Tl$_2$InBr$_3$ (space group Amm2) by a fit to the RPA's screening (on r2SCAN's bands) -> screening parameter μ 1.14 Å⁻¹
Co$_5$Se$_6$ (space group R$\bar{3}$), double counting: fixed, kelvin: 600 by PBEsol+DMFT at 600 K with a fixed double counting, paramagnetic -> calculated paramagnetic-phase band gap from dynamical mean-field theory 0.0 eV, m*/m$_{band}$ (DMFT) 2.0, Sommerfeld constant per formula unit calculated within DMFT 53.8 mJ/(mol K²), maximum single-axis long-lived local moment of the paramagnetic phase from DMFT 0.8 μ_B, largest DMFT instantaneous on-site magnetic moment (z component) 1.60 μ_B
Sc$_2$VIr$_5$B$_2$ (space group P4/mbm) by DFT (r2SCAN) -> average volume per atom 13.4 Å³ per atom [lab value: volume = 13.45 Å³/atom (diffraction)]
GeO$_2$ (space group P$\bar{3}$m1) by DFT-PBE -> formation energy -1.49 eV atom⁻¹ [lab value: GeO2 (phase not stated): formation enthalpy = -580 kJ/mol (298 K)]
RbIO4 (space group I41/a) by PBE0 -> average volume per atom 19.8 Å³ per atom [lab value: volume = 19.04 Å³/atom (diffraction)]
Cs$_2$MnS$_2$ (space group Ibam) by DFT-PBE -> maximum local magnetic moment 3.83 μ_B, saturation magnetization 0.00 T, energetic preference for ferromagnetism over the lowest-lying alternative ordering -243 meV per magnetic atom
UAu$_2$Cd$_2$ (space group I4/mmm) by DFT-PBE -> formation energy -0.09 eV atom⁻¹
ZrCuSiP (space group P4/nmm) by r2SCAN+rVV10 -> average volume per atom 15.1 Å³ per atom
TlSrI3 (space group R3c) by HSEsol -> formation energy -1.39 eV atom⁻¹
LiHfPtIn (space group F$\bar{4}$3m) by hybrid DFT (HSE06) -> calculated smallest direct band-gap energy E$_g$,dir 2.28 eV
TiCl$_2$ (space group P$\bar{3}$m1) by rev-vdW-DF2 -> average volume per atom 19.2 Å³ per atom
Cs$_3$YF$_6$ (space group R$\bar{3}$) by DFT (r2SCAN) -> average volume per atom 26.1 Å³ per atom [lab value: Cs3YF6 (I4/mmm): volume = 23.21 Å³/atom (diffraction)]
Rb$_2$AgAuI$_6$ (space group C2/m) by hybrid DFT (HSE06) -> calculated VBM–CBM gap 1.06 eV
LiPt$_2$ (space group Fd$\bar{3}$m) by DFT (r2SCAN) -> crystallographic density D$_x$ 13.14 g/cm^3, decomposition energy (negative if stable) 74 meV per atom, crystal binding energy relative to isolated atoms 4.78 eV atom⁻¹, density of states at the Fermi energy 0.35 per eV per atom
Fe$_4$O(BO$_3$)$_3$ (space group P3) by r2SCAN+U -> formation energy -2.08 eV atom⁻¹
YPt$_4$Cd (space group F$\bar{4}$3m) by DFT (r2SCAN) -> total magnetic moment per atom 0.00 μB per atom
Cs$_2$Sc$_2$SnS$_6$ (space group P$\bar{3}$1m) by DFT-PBE -> total magnetic moment per atom 0.00 μB per atom
Cs$_2$MgPb$_4$ (space group Imm2) by DFT-PBE -> formation energy -0.14 eV atom⁻¹
MoSI (space group F-43m) by r2SCAN+rVV10 -> crystallographic density D$_x$ 6.05 g/cm^3, decomposition energy (negative if stable) -23 meV per atom, crystal binding energy relative to isolated atoms 4.25 eV atom⁻¹
tetragonal NaRhF6 (space group I-4m2, #119), transition: Néel by r2SCAN linear response, Monte Carlo -> antiferromagnetic ordering temperature T_N from linear-response exchange parameters 28 K
GdRh$_2$GeSi (space group I4mm) by DFT-PBE -> maximum local magnetic moment 7.01 μ_B, saturation magnetization 0.00 T, absolute value of the spin polarization at E$_F$ 0.0 %, energetic preference for ferromagnetism over the lowest-lying alternative ordering -17 meV per magnetic atom
Pd$_2$BrCl$_3$ (space group P1) by hybrid DFT (HSE06) -> calculated VBM–CBM gap 2.15 eV
Ag$_2$BaGeS$_4$ (space group I$\bar{4}$2m) by hybrid DFT (HSE06) -> calculated VBM–CBM gap 1.65 eV [lab value: band gap = 2.12 eV (tetragonal)]
Ni9Sn (space group P-3m1) by DFT (r2SCAN) (remark: the magnetic order is undecided) -> maximum local magnetic moment 0.85 μ_B, saturation magnetization 0.00 T, absolute value of the spin polarization at E$_F$ 0.0 %, energetic preference for ferromagnetism over the lowest-lying alternative ordering -2 meV per magnetic atom
Sc$_2$Zr$_3$Si$_3$ (space group P6$_3$/mcm) by DFT-PBE -> calculated VBM–CBM gap 0.00 eV
ZrTi2Co4Sn (space group I4/mmm) by DFT (r2SCAN) -> average volume per atom 14.4 Å³ per atom
CsK$_2$Lu$_3$O$_6$ (space group C2/m) by hybrid DFT (HSE06) -> total magnetic moment per atom 0.00 μB per atom
NaCa$_2$AuO$_4$ (space group P4/m) by DFT (r2SCAN) -> crystallographic density D$_x$ 5.58 g/cm^3, crystal binding energy relative to isolated atoms 4.48 eV atom⁻¹
BaAl$_2$O(BO$_3$)$_2$ (space group C2), NM calculation by DFT (r2SCAN) -> elastic shear modulus 18 GPa, Young modulus 47 GPa
zavaritskite (BiOF) by DD-r2SCANH with spin-orbit coupling -> calculated VBM–CBM gap 4.91 eV [lab value: band gap = 3.93 eV (powder, diffuse reflectance)]
Cr2IrN (space group P63/mmc) by DFT (r2SCAN) -> total magnetic moment per atom 0.00 μB per atom
Nb2Ni2RuSi4 (space group Cmce) by DFT-PBE -> crystallographic density D$_x$ 7.07 g/cm^3, decomposition energy (negative if stable) 86 meV per atom, crystal binding energy relative to isolated atoms 5.98 eV atom⁻¹, density of states at the Fermi energy 0.44 per eV per atom